DFT results

We ran DFT (r2SCAN) on Ag2BiZnF8 (P2/m) and found that its K/G is 2.15, its longitudinal sound velocity is 3.00 km s⁻¹, its transverse elastic wave velocity v$_{t}$ is 1.61 km s⁻¹, its average elastic wave velocity v$_{m}$ is 1.80 km s⁻¹, its θ$_{Debye}$ is 221 K and its minimum lattice thermal conductivity κ$_{min}$ is 0.59 W/mK.
When tetragonal Ba$_{5}$Si$_{2}$Te (I4/mcm) is calculated with DFT (r2SCAN) (remark: metallic, and in good metals electrons carry most of the heat), the K/G is 1.86, the longitudinal sound velocity is 3.02 km s⁻¹, the transverse elastic wave velocity v$_{t}$ is 1.69 km s⁻¹, the average elastic wave velocity v$_{m}$ is 1.88 km s⁻¹, the θ$_{Debye}$ is 166 K and the minimum lattice thermal conductivity κ$_{min}$ is 0.31 W/mK.
When monoclinic MnBiSe$_{2}$I (C2/m) is calculated with r2SCAN+rVV10, the K/G is 1.70, the longitudinal sound velocity is 3.23 km s⁻¹, the transverse elastic wave velocity v$_{t}$ is 1.86 km s⁻¹, the average elastic wave velocity v$_{m}$ is 2.06 km s⁻¹, the θ$_{Debye}$ is 204 K and the minimum lattice thermal conductivity κ$_{min}$ is 0.43 W/mK.
When hexagonal Ca$_{7}$H$_{12}$Cl$_{2}$ (P$\bar{6}$) is calculated with DFT (r2SCAN), the K/G is 1.32, the longitudinal sound velocity is 6.70 km s⁻¹, the transverse elastic wave velocity v$_{t}$ is 4.11 km s⁻¹, the average elastic wave velocity v$_{m}$ is 4.54 km s⁻¹, the θ$_{Debye}$ is 574 K and the minimum lattice thermal conductivity κ$_{min}$ is 1.5 W/mK.
We ran r2SCAN+rVV10 on rhombohedral strontium zinc antimonide (SrZn$_{3}$Sb$_{3}$) (R$\bar{3}$) (remark: metallic, and in good metals electrons carry most of the heat) and found that its K/G is 2.73, its longitudinal sound velocity is 3.17 km s⁻¹, its transverse elastic wave velocity v$_{t}$ is 1.57 km s⁻¹, its average elastic wave velocity v$_{m}$ is 1.76 km s⁻¹, its θ$_{Debye}$ is 174 K and its minimum lattice thermal conductivity κ$_{min}$ is 0.39 W/mK.
We ran DFT (r2SCAN) on zircon-type VDyO$_{4}$ and found that its K/G is 2.66, its longitudinal sound velocity is 6.13 km s⁻¹, its transverse elastic wave velocity v$_{t}$ is 3.07 km s⁻¹, its average elastic wave velocity v$_{m}$ is 3.44 km s⁻¹, its θ$_{Debye}$ is 433 K and its minimum lattice thermal conductivity κ$_{min}$ is 1.2 W/mK.
We ran DFT (r2SCAN) on monoclinic Nb-V-Mo compound NbV$_{6}$Mo$_{2}$ (C2/m) (remark: metallic, and in good metals electrons carry most of the heat) and found that its K/G is 3.92, its longitudinal sound velocity is 5.80 km s⁻¹, its transverse elastic wave velocity v$_{t}$ is 2.53 km s⁻¹, its average elastic wave velocity v$_{m}$ is 2.85 km s⁻¹, its θ$_{Debye}$ is 350 K and its minimum lattice thermal conductivity κ$_{min}$ is 1.0 W/mK.
When hexagonal yttrium gold germanide (YAuGe) (P$\bar{6}$2m) is calculated with DFT (r2SCAN) (remark: metallic, and in good metals electrons carry most of the heat), the K/G is 1.96, the longitudinal sound velocity is 4.19 km s⁻¹, the transverse elastic wave velocity v$_{t}$ is 2.31 km s⁻¹, the average elastic wave velocity v$_{m}$ is 2.57 km s⁻¹, the θ$_{Debye}$ is 280 K and the minimum lattice thermal conductivity κ$_{min}$ is 0.66 W/mK. Experiment gives YAuGe (P63mc) a Debye temperature of 289 K (calorimetric, T^3 term of the low-temperature specific heat).
We ran DFT (r2SCAN) on tetragonal niobium aluminum antimonide (Nb$_{4}$AlSb$_{2}$) (I4/mcm) (remark: metallic, and in good metals electrons carry most of the heat) and found that its K/G is 1.60, its longitudinal sound velocity is 5.47 km s⁻¹, its transverse elastic wave velocity v$_{t}$ is 3.19 km s⁻¹, its average elastic wave velocity v$_{m}$ is 3.54 km s⁻¹, its θ$_{Debye}$ is 391 K and its minimum lattice thermal conductivity κ$_{min}$ is 0.91 W/mK.
We ran r2SCAN+rVV10 on triclinic C$_{18}$H$_{12}$Lu$_{2}$O$_{14}$ (P$\bar{1}$) and found that its K/G is 2.38, its longitudinal sound velocity is 4.42 km s⁻¹, its transverse elastic wave velocity v$_{t}$ is 2.30 km s⁻¹, its average elastic wave velocity v$_{m}$ is 2.57 km s⁻¹, its θ$_{Debye}$ is 351 K and its minimum lattice thermal conductivity κ$_{min}$ is 1.1 W/mK.
When tetragonal InAsO$_{4}$ (I4$_{1}$/a) is calculated with DFT (r2SCAN), the K/G is 2.82, the longitudinal sound velocity is 6.09 km s⁻¹, the transverse elastic wave velocity v$_{t}$ is 2.99 km s⁻¹, the average elastic wave velocity v$_{m}$ is 3.36 km s⁻¹, the θ$_{Debye}$ is 451 K and the minimum lattice thermal conductivity κ$_{min}$ is 1.4 W/mK.
When monoclinic silver copper zirconium telluride (AgCuZrTe$_{3}$) (C2/m) is calculated with r2SCAN+rVV10, the K/G is 1.94, the longitudinal sound velocity is 3.27 km s⁻¹, the transverse elastic wave velocity v$_{t}$ is 1.81 km s⁻¹, the average elastic wave velocity v$_{m}$ is 2.01 km s⁻¹, the θ$_{Debye}$ is 201 K and the minimum lattice thermal conductivity κ$_{min}$ is 0.43 W/mK.
When orthorhombic Y-Ru-Zn compound Y$_{2}$Ru$_{2}$Zn (Immm) is calculated with DFT (r2SCAN) (remark: metallic, and in good metals electrons carry most of the heat), the K/G is 2.98, the longitudinal sound velocity is 4.61 km s⁻¹, the transverse elastic wave velocity v$_{t}$ is 2.22 km s⁻¹, the average elastic wave velocity v$_{m}$ is 2.50 km s⁻¹, the θ$_{Debye}$ is 274 K and the minimum lattice thermal conductivity κ$_{min}$ is 0.69 W/mK.
We ran r2SCAN+rVV10 on Sb5Se8 (F-43m) (remark: metallic, and in good metals electrons carry most of the heat) and found that its K/G is 7.87, its longitudinal sound velocity is 2.71 km s⁻¹, its transverse elastic wave velocity v$_{t}$ is 0.89 km s⁻¹, its average elastic wave velocity v$_{m}$ is 1.02 km s⁻¹, its θ$_{Debye}$ is 96 K and its minimum lattice thermal conductivity κ$_{min}$ is 0.25 W/mK.
When orthorhombic silver scandium zirconium sulfide (AgScZrS$_{4}$) (Imma) is calculated with DFT (r2SCAN), the K/G is 2.94, the longitudinal sound velocity is 5.23 km s⁻¹, the transverse elastic wave velocity v$_{t}$ is 2.53 km s⁻¹, the average elastic wave velocity v$_{m}$ is 2.84 km s⁻¹, the θ$_{Debye}$ is 301 K and the minimum lattice thermal conductivity κ$_{min}$ is 0.73 W/mK.
When tetragonal Ta-Nb-W-Mn compound TaNbWMn (P4mm) is calculated with DFT (r2SCAN) (remark: metallic, and in good metals electrons carry most of the heat), the K/G is 2.78, the longitudinal sound velocity is 5.14 km s⁻¹, the transverse elastic wave velocity v$_{t}$ is 2.53 km s⁻¹, the average elastic wave velocity v$_{m}$ is 2.84 km s⁻¹, the θ$_{Debye}$ is 339 K and the minimum lattice thermal conductivity κ$_{min}$ is 0.91 W/mK.
We ran DFT (r2SCAN) on orthorhombic Pt-Zn compound Pt$_{5}$Zn$_{3}$ (Cmmm) (remark: metallic, and in good metals electrons carry most of the heat) and found that its K/G is 3.00, its longitudinal sound velocity is 4.29 km s⁻¹, its transverse elastic wave velocity v$_{t}$ is 2.06 km s⁻¹, its average elastic wave velocity v$_{m}$ is 2.32 km s⁻¹, its θ$_{Debye}$ is 283 K and its minimum lattice thermal conductivity κ$_{min}$ is 0.79 W/mK.
When hexagonal hafnium cobalt silicide (HfCo$_{6}$Si$_{6}$) (P6/mmm) is calculated with DFT (r2SCAN) (remark: metallic, and in good metals electrons carry most of the heat), the K/G is 1.55, the longitudinal sound velocity is 7.34 km s⁻¹, the transverse elastic wave velocity v$_{t}$ is 4.32 km s⁻¹, the average elastic wave velocity v$_{m}$ is 4.79 km s⁻¹, the θ$_{Debye}$ is 628 K and the minimum lattice thermal conductivity κ$_{min}$ is 1.7 W/mK.
When tetragonal Zr-Rh-Pd compound Zr$_{4}$RhPd (P4/mmm) is calculated with DFT (r2SCAN) (remark: metallic, and in good metals electrons carry most of the heat), the K/G is 2.77, the longitudinal sound velocity is 4.96 km s⁻¹, the transverse elastic wave velocity v$_{t}$ is 2.45 km s⁻¹, the average elastic wave velocity v$_{m}$ is 2.75 km s⁻¹, the θ$_{Debye}$ is 303 K and the minimum lattice thermal conductivity κ$_{min}$ is 0.75 W/mK.
We ran r2SCAN+rVV10 on C18H14CuN8 (P-1) and found that its K/G is 3.04, its longitudinal sound velocity is 3.24 km s⁻¹, its transverse elastic wave velocity v$_{t}$ is 1.55 km s⁻¹, its average elastic wave velocity v$_{m}$ is 1.74 km s⁻¹, its θ$_{Debye}$ is 236 K and its minimum lattice thermal conductivity κ$_{min}$ is 0.73 W/mK.
We ran DFT (r2SCAN) on orthorhombic scandium indium oxide (Sc$_{3}$InO) (Imma) (remark: metallic, and in good metals electrons carry most of the heat) and found that its K/G is 1.53, its longitudinal sound velocity is 6.08 km s⁻¹, its transverse elastic wave velocity v$_{t}$ is 3.59 km s⁻¹, its average elastic wave velocity v$_{m}$ is 3.98 km s⁻¹, its θ$_{Debye}$ is 453 K and its minimum lattice thermal conductivity κ$_{min}$ is 1.1 W/mK.
We ran DFT (r2SCAN) on tetragonal Ga$_{2}$Ir$_{2}$CoMn$_{2}$V (P$\bar{4}$m2) (remark: metallic, and in good metals electrons carry most of the heat) and found that its K/G is 2.14, its longitudinal sound velocity is 5.08 km s⁻¹, its transverse elastic wave velocity v$_{t}$ is 2.72 km s⁻¹, its average elastic wave velocity v$_{m}$ is 3.04 km s⁻¹, its θ$_{Debye}$ is 381 K and its minimum lattice thermal conductivity κ$_{min}$ is 1.0 W/mK.
When monoclinic PrB$_{3}$O$_{6}$ (C2/c) is calculated with DFT (r2SCAN), the K/G is 2.25, the longitudinal sound velocity is 7.02 km s⁻¹, the transverse elastic wave velocity v$_{t}$ is 3.71 km s⁻¹, the average elastic wave velocity v$_{m}$ is 4.15 km s⁻¹, the θ$_{Debye}$ is 567 K and the minimum lattice thermal conductivity κ$_{min}$ is 1.7 W/mK.
We ran DFT (r2SCAN) on tetragonal ordered Sr$_{0.25}$Ca$_{0.75}$Zn (P4/mmm) (remark: metallic, and in good metals electrons carry most of the heat) and found that its K/G is 1.56, its longitudinal sound velocity is 4.06 km s⁻¹, its transverse elastic wave velocity v$_{t}$ is 2.39 km s⁻¹, its average elastic wave velocity v$_{m}$ is 2.65 km s⁻¹, its θ$_{Debye}$ is 267 K and its minimum lattice thermal conductivity κ$_{min}$ is 0.57 W/mK.
We ran DFT (r2SCAN) on orthorhombic lanthanum ruthenium iridium boride (LaRu$_{2}$IrB$_{2}$) (Cmmm) (remark: metallic, and in good metals electrons carry most of the heat) and found that its K/G is 1.96, its longitudinal sound velocity is 5.88 km s⁻¹, its transverse elastic wave velocity v$_{t}$ is 3.24 km s⁻¹, its average elastic wave velocity v$_{m}$ is 3.61 km s⁻¹, its θ$_{Debye}$ is 450 K and its minimum lattice thermal conductivity κ$_{min}$ is 1.2 W/mK.
When cubic Mg-Hf-Cu-Zn compound MgHfCuZn (F$\bar{4}$3m) is calculated with DFT (r2SCAN) (remark: metallic, and in good metals electrons carry most of the heat), the K/G is 1.90, the longitudinal sound velocity is 4.61 km s⁻¹, the transverse elastic wave velocity v$_{t}$ is 2.56 km s⁻¹, the average elastic wave velocity v$_{m}$ is 2.85 km s⁻¹, the θ$_{Debye}$ is 335 K and the minimum lattice thermal conductivity κ$_{min}$ is 0.84 W/mK.
When Pb2PtO6 (Pnnm) is calculated with DFT (r2SCAN), the K/G is 2.22, the longitudinal sound velocity is 4.23 km s⁻¹, the transverse elastic wave velocity v$_{t}$ is 2.24 km s⁻¹, the average elastic wave velocity v$_{m}$ is 2.51 km s⁻¹, the θ$_{Debye}$ is 310 K and the minimum lattice thermal conductivity κ$_{min}$ is 0.84 W/mK.
When Pd2Pt4Au (C2/m) is calculated with DFT (r2SCAN) (remark: metallic, and in good metals electrons carry most of the heat), the K/G is 4.59, the longitudinal sound velocity is 4.00 km s⁻¹, the transverse elastic wave velocity v$_{t}$ is 1.65 km s⁻¹, the average elastic wave velocity v$_{m}$ is 1.86 km s⁻¹, the θ$_{Debye}$ is 223 K and the minimum lattice thermal conductivity κ$_{min}$ is 0.65 W/mK.
When Sc4NiCu2Ga (R-3m) is calculated with DFT (r2SCAN) (remark: metallic, and in good metals electrons carry most of the heat), the K/G is 2.22, the longitudinal sound velocity is 5.43 km s⁻¹, the transverse elastic wave velocity v$_{t}$ is 2.88 km s⁻¹, the average elastic wave velocity v$_{m}$ is 3.22 km s⁻¹, the θ$_{Debye}$ is 372 K and the minimum lattice thermal conductivity κ$_{min}$ is 0.94 W/mK.
We ran DFT (r2SCAN) on monoclinic copper gold fluoride (CuAu$_{2}$F$_{8}$) (P2$_{1}$/c) and found that its K/G is 2.02, its longitudinal sound velocity is 2.72 km s⁻¹, its transverse elastic wave velocity v$_{t}$ is 1.49 km s⁻¹, its average elastic wave velocity v$_{m}$ is 1.66 km s⁻¹, its θ$_{Debye}$ is 206 K and its minimum lattice thermal conductivity κ$_{min}$ is 0.55 W/mK.
When hexagonal zirconium osmium germanide (ZrOsGe) (P$\bar{6}$2m) is calculated with DFT (r2SCAN) (remark: metallic, and in good metals electrons carry most of the heat), the K/G is 2.03, the longitudinal sound velocity is 5.47 km s⁻¹, the transverse elastic wave velocity v$_{t}$ is 2.98 km s⁻¹, the average elastic wave velocity v$_{m}$ is 3.33 km s⁻¹, the θ$_{Debye}$ is 388 K and the minimum lattice thermal conductivity κ$_{min}$ is 0.98 W/mK.
When tetragonal Sc-Ta-Rh compound Sc$_{3}$TaRh$_{4}$ (P4/mmm) is calculated with DFT (r2SCAN) (remark: metallic, and in good metals electrons carry most of the heat), the K/G is 2.69, the longitudinal sound velocity is 4.81 km s⁻¹, the transverse elastic wave velocity v$_{t}$ is 2.40 km s⁻¹, the average elastic wave velocity v$_{m}$ is 2.69 km s⁻¹, the θ$_{Debye}$ is 315 K and the minimum lattice thermal conductivity κ$_{min}$ is 0.83 W/mK.